First-principles data

GGA-PBEsol run on B2 RuAl in Pm-3m finished: mean atomic volume = 13.2 Å^3/atom [observed: volume = 13.39 Å³/atom (diffraction)]
GGA-PBEsol run on K7NaS4 in P-43m finished: electron band mass = 0.35 mₑ
GGA-PBEsol run on cubic ReO3 in Pm-3m, +1.2% biaxial strain in the (001) plane (remark: doubtful) finished: bulk resistivity at room temperature = 5.5 micro-ohm cm [observed: unstrained ReO3 (Pm-3m): resistivity = 10 μΩ cm (300 K)]
MACE-MPA-0 (machine-learned potential) run on VSc in Pm3̄m (remark: not the ground state; without LO-TO splitting) finished: highest-frequency Γ mode without LO–TO splitting = 176 cm⁻¹
GGA-PBEsol run on GaAl₂P₂Sb in P3m1, +2% uniaxial strain along [0001] finished: lattice constant a = 4.000 Å, c lattice constant = 10.06 Å, crystal density = 3.661 g/cm^3, ⟨dNN⟩ = 2.424 Å, shortest bond length from P to its first coordination sphere = 2.374 Å, longest center-to-vertex distance in the P coordination polyhedron = 2.430 Å
r²SCAN run on NaCl-type LuS, -0.75% biaxial strain in the (001) plane finished: bulk resistivity at room temperature = 28.6 micro-ohm cm
GGA-PBEsol run on antifluorite Rb₂Se, +2.4% biaxial strain in the (001) plane, other dimensions held (remark: doubtful) finished: harmonic average of the effective mass of holes over crystal directions = 2.471 mₑ
GGA-PBEsol run on L12 ZrIr₃ in Pm3̄m (remark: without LO-TO splitting) finished: highest-frequency Γ mode without LO–TO splitting = 212 cm⁻¹
GGA-PBEsol run on antifluorite K₂O finished: shear modulus (VRH average) = 14.17 GPa, Young's modulus E in the Hill approximation = 36.91 GPa, elastic tensor component C11 = 67.43 GPa, elastic tensor component C12 = 12.99 GPa, elastic tensor component C44 = 8.86 GPa, max. Γ phonon freq. (computed cell) = 303.6 cm⁻¹
GGA-PBEsol run on CaAl2Si2-type BaMg₂As₂ finished: mean atomic volume = 26.4 Å^3/atom
GGA-PBEsol run on TiTa₂Ru₃ in P4/mmm finished: formation energy from the elements = -0.45 eV/atom
GGA-PBEsol run on antifluorite K₂Te finished: total (electronic + ionic) dielectric constant = 6.0
LAK run on AlBNAs in R3m, +1.6% biaxial strain in the (10-10) plane finished: mean atomic volume = 13.0 Å^3/atom
PET-OMat-S (machine-learned potential) run on zincblende CdTe, +1.5% biaxial strain in the (001) plane finished: isotropic average of the lattice thermal conductivity tensor at 300 K = 5.621 W m-1 K-1, lattice contribution to the thermal conductivity normal to the c axis at 300 K = 5.691 W m-1 K-1, lattice thermal conductivity κL along c at 300 K = 5.482 W m-1 K-1, isotropic average of the lattice thermal conductivity tensor at 300 K in the absence of isotopic disorder = 5.713 W m-1 K-1 [observed: unstrained CdTe (F-43m): thermal conductivity = 7.5 W/(m K) (300 K), thermal conductivity = 6.3 W/(m K); unstrained CdTe (zincblende, F-43m): thermal conductivity = 0.06 W/(cm K)]
GGA-PBEsol run on TiSi₃C₄ in P4̄m2, -2% biaxial strain in the (001) plane finished: lattice constant a = 3.063 Å, c lattice constant = 9.117 Å, crystal density = 3.497 g/cm^3, ⟨dNN⟩ = 1.891 Å, shortest bond length from Si to its first coordination sphere = 1.871 Å, longest center-to-vertex distance in the Si coordination polyhedron = 1.889 Å
GGA-PBEsol run on face-centered cubic Rh (remark: doubtful) finished: elastic tensor component C44 = 217.9 GPa [observed: C44 = 184 GPa (fcc, 300 K)]
PBE0 run on InI in Cmcm finished: calculated energy gap = 1.92 eV
DFT-LDA run on LiAg₂Al in Fm3̄m finished: mean atomic volume = 14.7 Å^3/atom [observed: volume = 15.74 Å³/atom (diffraction)]
GGA-PBEsol run on Al₂BP₃ in I4̄m2, -1% uniaxial strain along [100] (remark: without LO-TO splitting) finished: highest-frequency Γ mode without LO–TO splitting = 644 cm⁻¹
GGA-PBEsol run on CaBr₂ in Fm3̄m (remark: without LO-TO splitting) finished: highest-frequency Γ mode without LO–TO splitting = 128 cm⁻¹
r²SCAN run on TiMoSi in I41md finished: mean atomic volume = 16.2 Å^3/atom
GGA-PBEsol run on cubic Laves phase LuAl₂ finished: N(E) within ~0.2 eV of EF = 0.589 states/eV per atom, polarization-averaged intraband plasma energy = 4.142 eV, direction-averaged ρλ = 14.10 10⁻¹⁶ Ω m²
GFN1-xTB (tight binding) run on wurtzite BP, -1% biaxial strain in the (0001) plane finished: E(ε) − E(0) = 3.283 meV atom⁻¹, mean in-plane stress (negative in compression) = -4.476 GPa
r2SCAN+rVV10 run on defect chalcopyrite CdGa₂Te₄ in I4̄ finished: calculated energy gap = 1.43 eV
r²SCAN run on LuIn₃ in Pm3̄m finished: calculated energy gap = 0.00 eV [observed: band gap = 0 eV (AuCu3 type, a metal, no gap)]
GGA-PBEsol run on 3C-SiC in F-43m, +2% uniaxial strain along [001], other dimensions held (remark: doubtful) finished: harmonic average of the effective mass of holes over crystal directions = 0.485 mₑ [observed: unstrained SiC (3C, F-43m): hole mass = 0.45 m_e]
DFT-LDA run on hexagonal H₂CdO₂, -1.6% biaxial strain in the (0001) plane finished: mean atomic volume = 9.0 Å^3/atom [observed: unstrained H2CdO2 (Cm): volume = 9.85 Å³/atom (diffraction)]
SCAN run on TaAl in P3̄m1 finished: N(E) within ~0.2 eV of EF = 0.569 states/eV per atom, average vF = 4.457 10⁵ m/s
GFN1-xTB (tight binding) run on ordered In₀.₅Ga₀.₅P in P3m1, +1.2% uniaxial strain along [0001] finished: E(ε) − E(0) = 1.368 meV atom⁻¹, uniaxial stress (tension positive) = 1.513 GPa
r²SCAN run on rocksalt ZnO in Fm3̄m, at 3 GPa finished: electron band mass = 0.21 mₑ [observed: ZnO (wurtzite, P63mc) at ambient pressure: electron mass = 0.27 m_e]
PET-OMAD-S (machine-learned potential) run on Cr₃W in Fm3̄m finished: transverse elastic wave velocity in the polycrystal = 2.939 km/s, ΘD (elastic) = 424.4 K
GLLB-SC run on hexagonal ZnTe in P6₃mc finished: calculated energy gap = 2.13 eV [observed: ZnTe (P63mc): band gap = 2.3 eV (nanostructure, micro-photoluminescence of single nanowires at room temperature)]